Simulation summary

tetragonal ZrNi12Al3 [P4/mmm, #123] was studied in r2SCAN, where its average volume per atom equals 11.4 Å³ per atom.

Within r2SCAN+U+rVV10, Cs3MoBr7 [Cm] is found to have an average volume per atom of 38.8 Å³ per atom.

tetragonal Pd6Ga2Al [P42/mnm, #136] was studied in r2SCAN, where its average volume per atom equals 14.4 Å³ per atom.

Within r2SCAN, Cu2Ni3Se8 [C2/m] is found to have an average volume per atom of 18.5 Å³ per atom.

Within r2SCAN+U, rhombohedral YbPu(BO3)2 [R-3, #148] is found to have an average volume per atom of 12.3 Å³ per atom.

Within r2SCAN, orthorhombic Rh2B [Pnnm, #58] is found to have an average volume per atom of 11.9 Å³ per atom.

Within r2SCAN, monoclinic Li3Mg2PuO6 [C2/m, #12] is found to have an average volume per atom of 10.2 Å³ per atom.

Within r2SCAN, Na2BaAl4Si4O16 [Iba2] is found to have an average volume per atom of 13.2 Å³ per atom. Measurements on it find a volume of 13.17 Å³/atom (diffraction).